DFT results

InN (F-43m) was studied in DFT (r2SCAN), where its mean atomic volume equals 15.6 Å3/atom. Experimentally, InN (P63mc) has a volume of 15.39 Å³/atom (diffraction).
Cd3BeO4 (I-42m) was studied in MS-PBEl, where its average electron effective mass equals 0.14 mₑ.
Within hybrid DFT (HSE06), GaHf3N2 (Immm) (remark: without LO-TO splitting) is found to have a highest-frequency Γ mode without LO–TO splitting of 520 cm-1.
CdPd3 (R-3m) was studied in DFT (r2SCAN), where its mean atomic volume equals 15.9 Å3/atom.
In2GaZnAu4Ba2 (C222) ((001)-plane biaxial strain: +2%) was studied in DFT (r2SCAN) (remark: without LO-TO splitting), where its highest-frequency Γ mode without LO–TO splitting equals 150 cm-1.
Mo2Si3C5 (R3m) was studied in DFT (PBEsol), where its DOS within ~0.2 eV of E_F equals 0.368 states/eV per atom.
Mo3S3Se2Te (P3m1) (under uniaxial strain of +1.6% in the [1-100] direction) was studied in BEEF-vdW, where its mean atomic volume equals 21.8 Å3/atom.
ScCsSe2 (R-3m) was studied in evGW0@r2SCAN, where its theoretical minimum direct band gap equals 3.669 eV.
Sn3SeS5 (P3m1) was studied in DFT (r2SCAN), where its average electron effective mass equals 0.44 mₑ.
Within DFT-LDA, B2 RuAl (Pm-3m) (remark: without LO-TO splitting) is found to have a highest-frequency Γ mode without LO–TO splitting of 326 cm-1.
ZnCdK2F6 (Fm-3m) was studied in PET-MAD-S 1.6 (machine-learned potential), where its formation energy per atom equals -2.79 eV per atom.
Sc2PbGeO6 (R3) was studied in MACE-MPA-0 (machine-learned potential), where its lowest zone-centre optic mode frequency (negative when imaginary) equals 77.36 cm-1.
In2AuPd (P4/mmm) was studied in DFT (PBEsol), where its lowest zone-centre optic mode frequency (negative when imaginary) equals 59.11 cm-1.
Within DFT-LDA, Sn2GeSe3 (P3m1) ((11-20)-plane biaxial strain: +1.6%) is found to have a mean atomic volume of 24.8 Å3/atom.
Within SCAN, InAlN2 (R-3m) is found to have a mean atomic volume of 10.4 Å3/atom.
SnTiZr2S6Se2 (Cm) was studied in r2SCAN+D3(BJ), where its mean atomic volume equals 22.9 Å3/atom.